First-principles data

- ScYGaN3 (space group P3m1): PBE compression modulus 185 GPa
- delafossite copper(I) aluminate (space group R-3m, No. 166), at 4 GPa: PBEsol compression modulus 199 GPa [experiment: CuAlO2 (R-3m): bulk modulus 200 GPa (high-pressure X-ray diffraction)]
- ferroselite (iron diselenide): PBEsol compression modulus 139 GPa [experiment: bulk modulus 114.1 GPa (marcasite, single crystal, 298 K, third-order Birch-Murnaghan fit, K0' fixed at 4.6, single-crystal X-ray diffraction)]
- CRuTiW (space group P-6m2, No. 187): PBEsol compression modulus 278 GPa
- CaNi2P2 (space group I4/mmm, No. 139): PET-OMAD-S (machine-learned potential) compression modulus 124 GPa
- Cu3Rh (space group Pm-3m): PBEsol compression modulus 192 GPa
- AlB2-type vanadium diboride (space group P6/mmm, No. 191): r2SCAN compression modulus 296 GPa [experiment: bulk modulus 322 GPa]
- MgNa5 (space group P-62m, No. 189): PET-OMAD-S (machine-learned potential) compression modulus 10 GPa
- antifluorite dipotassium sulfide, at 6 GPa: PBEsol compression modulus 45 GPa
- TiAgAl2 (space group I-4m2): SevenNet-0 (machine-learned potential) compression modulus 91 GPa
- Na (space group Im-3m): PBEsol compression modulus 8 GPa [experiment: bulk modulus 6.4 GPa (bcc)]
- trimagnesium diantimonide (space group C2/m, No. 12): PBEsol compression modulus 45 GPa [experiment: Mg3Sb2 (P-3m1): bulk modulus 36.4 GPa (resonant ultrasound spectroscopy)]
- AlIn2N2P (space group I-4m2): SevenNet-0 (machine-learned potential) (remark: doubtful: it relaxed to a cell whose proportions differ from the given one's by over 8%) compression modulus 96 GPa
- MoRu3 (space group Pm-3m, No. 221): PBEsol compression modulus 327 GPa
- B19 MoPt: PBEsol compression modulus 307 GPa
- CSi7 (space group P3m1, No. 156): PBEsol compression modulus 101 GPa
- AlCu2Ru (space group P-3m1, No. 164): r2SCAN compression modulus 179 GPa
- Li2AlZn (space group F-43m), 1 + 1 superlattice: PBEsol compression modulus 50 GPa
- palladinite (palladium monoxide), at 15 GPa: PBEsol compression modulus 250 GPa
- AgZnPS4 (space group I-4): PET-OMat-S+D3(BJ) (machine-learned potential) compression modulus 39 GPa
- Mg5Na (space group P-62m, No. 189): PBEsol compression modulus 30 GPa
- rock-salt caesium chloride (space group Fm-3m, No. 225): PBE compression modulus 12 GPa [experiment: CsCl (CsCl type, Pm-3m): bulk modulus 18.2 GPa (300 K, adiabatic)]
- C2K2Pt (space group P-3m1, No. 164): PET-OMAD-S (machine-learned potential) compression modulus 43 GPa
- AgCu2Pt (space group I-4m2, No. 119): r2SCAN compression modulus 166 GPa
- NiCuSn (space group P3m1): r2SCAN compression modulus 104 GPa
- perovskite potassium zinc trifluoride: PBEsol compression modulus 80 GPa [experiment: bulk modulus 79.97 GPa (cubic perovskite, 295 K, adiabatic, from single-crystal elastic constants, ultrasonic pulse)]
- Co3LiNa2O6 (space group C2/m, No. 12): PBEsol compression modulus 154 GPa
- AgCuRuTi (space group P4mm, No. 99): PBEsol compression modulus 170 GPa
- zinc telluride, +0.5% biaxial strain in the (111) plane: PBEsol compression modulus 50 GPa [experiment: unstrained ZnTe (zincblende, F-43m): bulk modulus 51 GPa]
- NTi2Y (space group P63/mmc, No. 194): PET-OMat-S (machine-learned potential) compression modulus 85 GPa
- zinc-blende cadmium(II) selenide (space group F-43m, No. 216), at 1 GPa: PBEsol compression modulus 57 GPa [experiment: CdSe (P63mc) at ambient pressure: bulk modulus 53 GPa]
- SiC (space group Imm2): PET-OMAD-S (machine-learned potential) compression modulus 183 GPa [experiment: SiC (zinc blende (3C, beta), F-43m): bulk modulus 225 GPa (quoted earlier experiment)]